Calculated properties

| Crystal | Symmetry | Theory | Cell volume per atom [Å^3/atom] | measured |
|---|---|---|---|---|
| PdAuCu2In4Sn8 | No. 12 | r2SCAN meta-GGA | 24.5 | - |
| ordered Ta0.5Nb0.5Mo | No. 123 | PET-MAD-S 1.6 (machine-learned potential) | 16.8 | - |
| In2S3 | No. 36 | HSE06+D3 | 24.2 | In2S3 (R-3c): volume = 21.83 Å³/atom (diffraction) |
| Sb2Se2S | No. 12 | DFT-LDA | 24.7 | - |